At the WC level, Mg2ZrSnO6 (P4/mmm, tetragonal) shows an electron effective mass m* of 0.24 m0. According to PBEsol, a sheet of MoSe2 has a calculated band gap of 1.46 eV. According to PBEsol, NdZn2Si2 (I4/mmm) has a lattice parameter a of 4.070 Å, a c of 10.43 Å, a density ρ of 6.367 g/cc, a mean nearest-neighbour distance of 2.557 Å, a shortest Zn nearest-neighbour distance of 2.488 Å and a longest Zn bond length in the first coordination shell of 2.488 Å. At the PET-OMAD-S (machine-learned potential) level, BAl2N2As (I-4m2, tetragonal) shows a minimum optical phonon frequency ω_min at the Γ point (imaginary modes negative) of -105.6 cm-1. At the PBEsol level, ordered Sn0.5Si0.5O2 (F-43m, cubic) (remark: without LO-TO splitting) shows a maximum zone-center phonon frequency (no LO-TO splitting) of 1084 cm-1. At the PBEsol level, HfSi5N8 (I-4, tetragonal) (+0.8% [001] uniaxial strain) shows an average volume per atom of 10.5 Å³ per atom. At the PBE level, NbP (Fm-3m, cubic) (remark: doubtful: it includes the strain energy of another functional's geometry) shows an E − E(Pnma) of 257.1 meV/atom. According to PBEsol, a freestanding sheet of FeOCl (remark: not the ground state) has an electron work function of 6.29 eV. Experimentally, YB2 (P6/mmm) has a volume of 12.12 Å³/atom (diffraction). According to PW91, AlB2-type YB2 has an average volume per atom of 12.1 Å³ per atom. At the rev-vdW-DF2 level, HfCl3 (C2/m, monoclinic) shows an electronic DOS g(EF) of 0.725 states/eV per atom and an E − E(P-31m) of -9.59 meV/atom. According to LDA, AlGaP2Se8 (C2) (remark: doubtful: it includes the strain energy of another functional's geometry) has a formation energy from the elements of -0.25 eV per atom. At the revPBE level, VNbSi2 (Pmmm, orthorhombic) (at the lattice parameters of ZrNbSi2) shows an electronic density of states near the Fermi level (within about 0.2 eV) of 0.765 states/eV per atom and a mean carrier speed at the Fermi energy of 4.640 10⁵ m/s. At the PBEsol level, WSi3O8 (Cmmm, orthorhombic) shows an electronic density of states near the Fermi level (within about 0.4 eV) of 0.328 states/eV per atom. According to WC, WAlN2 (P3m1, trigonal) has an electronic density of states near the Fermi level (within about 0.2 eV) of 0.682 states/eV per atom and a mean carrier speed at the Fermi energy of 2.390 10⁵ m/s. At the PBEsol level, Sn2STe (P4/mmm) (at 2 GPa) shows an average volume per atom of 27.8 Å³ per atom. In the lab, unstrained SiC (R3m) shows a volume of 10.36 Å³/atom (diffraction). According to PBEsol, 4H-SiC (P63mc) (+1.6% uniaxial strain along [1-100]) has an average volume per atom of 10.5 Å³ per atom.